First-principles data

We ran DFT-r2SCAN on cubic diamond (C) (-3% (110) biaxial strain) and found that its calculated band gap is 3.86 eV. When unstrained C (diamond, Fd-3m) is measured, the band gap is 5.47 eV.

When Ga2ZnSe2S2 (space group C2) is calculated with HISS+SOC, the calculated band gap is 2.99 eV.

We ran DFT-r2SCAN on Rb2PoI6 (space group I4/m) and found that its calculated band gap is 2.17 eV.

When RaLi4Sb2 (space group R-3m) is calculated with DFT-HSE06 (remark: without LO-TO splitting), the highest zone-center phonon is 361 cm⁻¹.

We ran rVV10 on Ge3S2SeTe3 (space group R3) (constrained to the Hf3S2SeTe3 lattice) and found that its density of states within about 0.2 eV of the Fermi level is 0.600 states/eV per atom.

We ran rev-vdW-DF2+U on CrLu2O6 (space group I-42m) (constrained to the Lu2MoO6 lattice) and found that its calculated band gap is 2.20 eV.

We ran DFT (LDA) on tetradymite Bi2Te2S (under +1.12% shear between [1-100] and [0001]) and found that its lowest optical phonon at the zone centre (negative if imaginary) is 40.75 cm⁻¹.

When RbKNaP (space group P63mc) is calculated with DFT-HSE06, the lowest optical phonon at the zone centre (negative if imaginary) is 52.50 cm⁻¹.